Simulation summary

## orthorhombic NaOCN [No. 62]
PBE results
volume: 15 Å³/atom

## bowieite (Rh2S3)
r²SCAN+rVV10 results
volume: 16 Å³/atom
expt.: volume = 15.54 Å³/atom (diffraction)

## rhombohedral NaKCsSb [No. 160]
BEEF-vdW results
volume: 43 Å³/atom

## CsKCo2O4 [P4mm]
r²SCAN+U results
volume: 16 Å³/atom

## Mg3Ta6O11 [P-3m1]
r²SCAN results
volume: 12 Å³/atom

## orthorhombic AlZn2CsS4 [No. 46]
PBE results
volume: 30 Å³/atom

## monoclinic InLuRb2Br6 [No. 7]
r²SCAN+rVV10 results
volume: 36 Å³/atom

## orthorhombic Ni2TiLuH6 [No. 38]
r²SCAN results
volume: 8 Å³/atom

## orthorhombic VLuO3 [No. 70]
r²SCAN+U results
volume: 13 Å³/atom

## triclinic CuCs3O3 [No. 2], non-spin-polarized
r²SCAN results
volume: 23 Å³/atom

## tetragonal GaMnSr2O5 [No. 129]
r²SCAN+U results
volume: 13 Å³/atom
expt.: GaMnSr2O5 (Ima2): volume = 13.46 Å³/atom (diffraction)

## LiMnF4 [P21212]
r²SCAN+U results
volume: 11 Å³/atom

## tetragonal ReMg4N5 [No. 82]
r²SCAN results
volume: 13 Å³/atom

## monoclinic Ru3Lu2B10 [No. 10]
PBE results
volume: 10 Å³/atom

## NaAl(CO3)(OH)2 [Imma]
HSE06 results
volume: 10 Å³/atom
expt.: volume = 9.84 Å³/atom (diffraction)

## cubic FeRb2Cl6 [No. 225]
r²SCAN+U results
volume: 27 Å³/atom

## monoclinic AlNa3F6
r²SCAN results
volume: 12 Å³/atom
expt.: volume = 11.75 Å³/atom (diffraction)

## orthorhombic FeKO2 [No. 33]
r²SCAN+U results
volume: 16 Å³/atom
expt.: FeKO2 (Pbca): volume = 15.55 Å³/atom (diffraction)

## triclinic Fe7O9F3 [No. 1]
r²SCAN+U results
volume: 11 Å³/atom

## rhombohedral CoFe3ZrP2 [No. 160]
r²SCAN results
volume: 13 Å³/atom

## KMgTlSb2 [I-4m2]
HSEsol results
volume: 32 Å³/atom

## Ti2NbN2 [I4/mmm]
r²SCAN results
volume: 11 Å³/atom

## monoclinic ReGaBeO6 [No. 4]
r²SCAN+rVV10 results
volume: 13 Å³/atom

## Cs2AgSbCl6 double perovskite [Fm-3m]
r²SCAN+rVV10 results
volume: 30 Å³/atom
expt.: volume = 30.32 Å³/atom (213 K, diffraction)

## tetragonal Cu2SrO3 [No. 141]
r²SCAN+rVV10 results
volume: 14 Å³/atom

## Lu2NiOs3 [P63/mmc]
PBE results
volume: 17 Å³/atom

## NiAs-type MgPo
r²SCAN results
volume: 29 Å³/atom

## monoclinic Mn2CuNa3Te4 [No. 8]
r²SCAN results
volume: 28 Å³/atom

## MoTe2 [P31m]
r²SCAN+rVV10 results
volume: 26 Å³/atom
expt.: MoTe2 (P63/mmc): volume = 24.96 Å³/atom (diffraction)

## orthorhombic CrNiO4 [No. 63]
r²SCAN results
volume: 11 Å³/atom
expt.: volume = 11.57 Å³/atom (diffraction)

## cubic HfMgF6 [No. 225]
r²SCAN+rVV10 results
volume: 16 Å³/atom

## monoclinic OsYO4 [No. 13]
r²SCAN results
volume: 12 Å³/atom